How well do first-principles methods describe sulvanite-type Cu3NbTe4?

Lattice constant a. Calculations give 5.998 Å with r2SCAN. Measurements give 5.923 Å (powder) and 5.922 Å (powder, X-ray diffraction).